Formula & Symmetry & Case & Method & Remark & Result & experimental value \\
\hline
ZrSSe & - & sheet, under an in-plane biaxial strain of +1.5% & GGA-PBEsol & - & hole mass (harmonic mean over directions) 0.199 m_e; energy relative to the unstrained cell 4.117 meV/atom; mean in-plane stress, positive in tension 1.244 N/m & - \\
SnCSi2O8 & #5 & - & PBE+D3(BJ) & - & hole mass (harmonic mean over directions) 3.279 m_e & - \\
Cu2Al2S3Se & #5 & - & vdW-DF-C09 & - & hole mass (harmonic mean over directions) 0.560 m_e & - \\
FeAsS & P21/c & +4.5% shear strain between [100] and [010] & GGA-PBEsol & doubtful & hole mass (harmonic mean over directions) 1.621 m_e & - \\
K3Sb2Cl9 & #150 & (0001)-plane biaxial strain: -3% & r²SCAN & - & hole mass (harmonic mean over directions) 0.894 m_e; energy relative to the unstrained cell 3.523 meV/atom; mean in-plane stress, positive in tension -0.509 GPa & - \\
LaNbO4 & #65 & - & mBJ & - & hole mass (harmonic mean over directions) 1.488 m_e & - \\
ScAlIn2O6 & R3 & -3% uniaxial strain along [0001] & GGA-PBEsol & doubtful & hole mass (harmonic mean over directions) 2.932 m_e & - \\
TiSi2O6 & C2 & -2% biaxial strain in the (001) plane & GLLB-SC & - & hole mass (harmonic mean over directions) 3.505 m_e & - \\
HfTiO4 & #12 & - & GGA-PBE & doubtful & hole mass (harmonic mean over directions) 1.974 m_e & - \\
In8P7As & #8 & - & r²SCAN & - & hole mass (harmonic mean over directions) 0.150 m_e & - \\
Zr2N2S & #164 & - & GGA-PBEsol & - & hole mass (harmonic mean over directions) 0.412 m_e & - \\
wurtzite ZnO & #186 & - & GLLB-SC & - & hole mass (harmonic mean over directions) 0.578 m_e & hole mass = 0.59 m_e (overall value) \\
Zn2SnGeO6 & #146 & - & GGA-PBEsol & doubtful & hole mass (harmonic mean over directions) 2.435 m_e & - \\
GeBi3SbTe7 & #156 & - & r²SCAN+rVV10 & - & hole mass (harmonic mean over directions) 0.143 m_e & - \\
CrPS4 & C2/m & -2.25% biaxial strain in the (001) plane & rev-vdW-DF2 & - & hole mass (harmonic mean over directions) 1.078 m_e; largest spin moment on one atom 2.744 μB; energy relative to the unstrained cell 8.295 meV/atom; mean in-plane stress, positive in tension -2.929 GPa & unstrained CrPS4 (C2/m): ordered moment = 2.8 μB (for Cr, 3 K, neutron powder diffraction) \\
ZrSnS4 & - & sheet, +2% uniaxial strain in its plane, at right angles to a shortest lattice vector, other dimensions held & GGA-PBE & doubtful: the gap is so narrow that the bands may be inverted & hole mass (harmonic mean over directions) 0.355 m_e & - \\